* monoclinic Cd4S3Te (Pm, no. 6): vdW-DF3-opt2 V/N 27.7 A^3/atom
* tetragonal Ga2HfNb2Zr (P4/nmm, no. 129): MS2 computed VBM–CBM gap 0.00 eV
* L12 Fe3Ga (Pm-3m), -0.75% uniaxial strain along [111]: PBEsol a 3.593 Å, mass density 8.494 g/cm^3, ⟨dNN⟩ 2.533 Å, shortest Fe–X distance (X in the first shell) 2.533 Å, longest Fe–neighbour distance in the first coordination sphere 2.548 Å, average lateral strain 0.162 %; vs lab value: unstrained Fe3Ga (Pm-3m): a = 3.679 Å (diffraction)
* TaVNi12Ga2 (I4/mmm): MACE-MPA-0 (machine-learned potential) formation energy per atom -0.32 eV atom⁻¹
* tetragonal Ga2Ir2La (P4/nmm, no. 129): PBEsol c33 209.7 GPa, c44 37.15 GPa, Poisson's ratio (Voigt–Reuss–Hill average) 0.374, longitudinal sound speed in the polycrystalline material 4.123 km s⁻¹, speed of sound (shear waves, polycrystal) 1.851 km s⁻¹, Debye temperature from elastic wave velocities 234.8 K
* orthorhombic Cu3O6Sc (Cmmm, no. 65), uniaxial [010] strain of -1.5%: SevenNet-0 (machine-learned potential) V/N 10.4 A^3/atom
* MnAl2TiO6 (R3): r²SCAN (remark: not the ground state) V/N 9.5 A^3/atom
* GaTaO4 (Immm): HSE06 V/N 10.9 A^3/atom
* WNi7 (P-6m2): PBEsol c44 74.40 GPa, Poisson's ratio (Voigt–Reuss–Hill average) 0.329, longitudinal sound speed in the polycrystalline material 5.829 km s⁻¹, speed of sound (shear waves, polycrystal) 2.946 km s⁻¹, Debye temperature from elastic wave velocities 442.7 K
* trigonal Ag8Li (P-3m1, no. 164), constrained to the Ag8Cu lattice: HSE06 computed VBM–CBM gap 0.00 eV
* Mn2Hg5Ga (Pbam): r²SCAN (remark: not the ground state) V/N 21.4 A^3/atom
* URu2Si2 (I4/mmm): HISS (remark: not the ground state) near-Fermi-level density of states (DOS, window half-width ≈ 0.4 eV) 0.347 states/eV per atom, maximum spin magnetic moment on a single atom 1.931 Bohr magnetons; vs lab value: ordered moment = 0.03 μB (for U, low temperature ordered moment)
* triclinic CuO7S2 (P-1, no. 2): HSE06 computed VBM–CBM gap 4.01 eV
* tetragonal InNi2Pt (I-4m2, no. 119): AM05 (remark: doubtful: it includes the strain energy of another functional's geometry) formation energy per atom -0.15 eV atom⁻¹
* triclinic HPSe5Zn2 (P-1, no. 2): HSE06@PBE computed smallest valence-to-conduction band gap at the same k-point 2.736 eV
* monoclinic C20H12As4S4 (C2/c, no. 15): r²SCAN+D3(BJ) V/N 13.6 A^3/atom
* orthorhombic OSi3Ti4 (Cmmm, no. 65): HSE06 (remark: without LO-TO splitting) maximum zone-center phonon frequency (no LO-TO splitting) 512 1/cm
* stannite-type Cu2HgSnTe4, (100) in-plane biaxial strain of +3%: HSE06 computed VBM–CBM gap 0.17 eV
* MnPd5Sb (P4/mmm): PBEsol softest optical mode frequency at q = 0 (negative if unstable) 100.2 1/cm
* rhombohedral Nb3Ru4Zn (R-3m, no. 166): optB86b-vdW computed VBM–CBM gap 0.00 eV
* tetragonal AgIn2LiSe4 (I-4, no. 82): r²SCAN V/N 27.2 A^3/atom
* V2B (I4/mcm), at 10 GPa: OFR2 computed VBM–CBM gap 0.00 eV
* trigonal C2Si3Sn (P3m1, no. 156): MACE-MPA-0 (machine-learned potential) V/N 15.6 A^3/atom
* orthorhombic C4Cr2MoTa (Pmm2, no. 25): PBEsol formation energy per atom -0.11 eV atom⁻¹
* Mo3Ir2Ni (P-6m2): PET-OMat-S (machine-learned potential) compression modulus 252 GPa
* BiSb3SeTe5, two-dimensional crystal, in-plane uniaxial ε = +2%, ⊥ shortest lattice translation: MACE-MPA-0 (machine-learned potential) E_strain 1.627 meV per atom, σ2D (uniaxial, tensile positive) 0.810 N/m
* cubic AgF6Fr2 (Fm-3m, no. 225): PET-MAD-S 1.6 (machine-learned potential) softest optical mode frequency at q = 0 (negative if unstable) -132.8 1/cm
* Ba2TiGeO6 (P4/mmm): PBEsol V/N 12.2 A^3/atom
* rhombohedral In7NSb6 (R3m, no. 160): PET-OMat-S (machine-learned potential) V/N 33.6 A^3/atom
* monoclinic AsCu3S3Se (Cm, no. 8), -2.25% equibiaxial strain in (010), other strain components zero: MACE-MPA-0 (machine-learned potential) E_strain 9.054 meV per atom, average in-plane stress (tensile positive) -3.515 GPa
* Mn2CoInN (P4/mmm), +2% biaxial strain in the (001) plane: PET-OMat-S (machine-learned potential) E_strain 3.866 meV per atom, average in-plane stress (tensile positive) 2.140 GPa
* orthorhombic CuGa2Te4 (Ama2, no. 40): MACE-MPA-0 (machine-learned potential) G_VRH 14.77 GPa, Young's modulus (Voigt–Reuss–Hill average) 37.99 GPa, highest Γ-point phonon frequency of the simulation cell 197.1 1/cm, relative energy vs. I-42m ordering -2.067 meV per atom, Poisson's ratio (Voigt–Reuss–Hill average) 0.286, longitudinal sound speed in the polycrystalline material 2.974 km s⁻¹